{"compound": "C2CrHf", "space_group": "R-3m", "method": "MACE-MPA-0 (machine-learned potential)", "lowest optical phonon at the zone centre (negative if imaginary) [cm⁻¹]": 143.2}
{"compound": "Ge2MgO6Zn", "space_group": "R3", "system": "-2.4% uniaxial strain parallel to [11-20]", "method": "mBJ", "mean electron effective mass [electron masses]": 0.38}
{"compound": "O5SbTa", "space_group": "I4mm", "method": "LDA+U", "mean electron effective mass [electron masses]": 0.85}
{"compound": "In4SSe3", "space_group": "P-3m1", "system": "P-3m1 ordering, 0% unlike pairs", "method": "PBE+D3(BJ)", "density [g/cm³]": 5.320, "mean distance to the nearest neighbour [Å]": 2.623, "lattice constant a [Å]": 3.983, "lattice constant c [Å]": 33.09}
{"compound": "Hf2S2Se4Zr", "system": "2D sheet, under an in-plane biaxial strain of +2%", "method": "PBE", "energy relative to the unstrained cell [meV/atom]": 8.110, "mean in-plane stress, positive in tension [N/m]": 1.542}
{"compound": "Bi3S2Sb3SeTe6", "system": "2D sheet, under an in-plane biaxial strain of +0.8%", "method": "HSE06@PBE", "remark": "doubtful", "electron affinity [eV]": 3.92}
{"compound": "hexagonal WO3", "space_group": "P6/mmm", "method": "HSE06@PBE", "calculated band gap [eV]": 2.21, "experiment": "WO3 (hexagonal, P6/mmm): band gap 2.74 eV (nanostructure, UV-vis diffuse reflectance)"}
{"compound": "AlBN2", "space_group": "P3m1", "system": "pressurized to 4 GPa", "method": "AM05", "lowest optical phonon at the zone centre (negative if imaginary) [cm⁻¹]": 301.5, "mean electronic relative permittivity": 4.899}
{"compound": "2H-tungsten disulfide", "system": "biaxial ε∥ = +1.5%, (0001) plane", "method": "GFN1-xTB (tight binding)", "mean electron effective mass [electron masses]": 0.55}
{"compound": "RhAgCd4", "space_group": "I4/mmm", "method": "MACE-MPA-0 (machine-learned potential)", "lowest optical phonon at the zone centre (negative if imaginary) [cm⁻¹]": 35.51}
{"compound": "CuFe6Ni", "space_group": "P4/mmm", "method": "MACE-MPA-0 (machine-learned potential)", "volume [Å³ per atom]": 11.9}
{"compound": "As2NaSn2", "space_group": "R-3m", "system": "pressurized to 3 GPa", "method": "rSCAN", "density of states within about 0.2 eV of the Fermi level [states/eV per atom]": 0.284}
{"compound": "Ga3AlAs4", "space_group": "Amm2", "system": "at 2 GPa", "method": "GFN1-xTB (tight binding)", "lowest optical phonon at the zone centre (negative if imaginary) [cm⁻¹]": 39.33}
{"compound": "HfO4V", "space_group": "P21/c", "method": "WC", "calculated band gap [eV]": 0.00}
{"compound": "Li4O4W", "space_group": "I4/m", "method": "PBE", "volume [Å³ per atom]": 10.6}
{"compound": "ZrNiSi2", "space_group": "Pmn21", "method": "PBE", "formation energy [eV per atom]": -0.64}